Computed values

compound  space group  case  method  result  experiment
cubic LaYFe4  F-43m, cubic  double counting: fixed, kelvin: 600  PBEsol+DMFT at 600 K with a fixed double counting  magnetic ions' share of the states at the poorer edge of the gap by DMFT, taken as 0 if there is no gap or a wide band sets it 0.0 %; mean lasting moment of the Fe atoms by DMFT 1.6 μB  -
vacancy-ordered double perovskite rubidium hexaiodoplatinate  -  -  r2SCAN+rVV10  calculated band gap 0.5 eV  optical gap 1.33 eV (powder)
monoclinic FeWCl6  Cm, monoclinic  -  r2SCAN+U+rVV10  net moment 0.5 μB per atom  -
cubic calcium hydride (CaH2)  Fm-3m, cubic  -  DFT (PBE)  net moment 0.0 μB per atom  -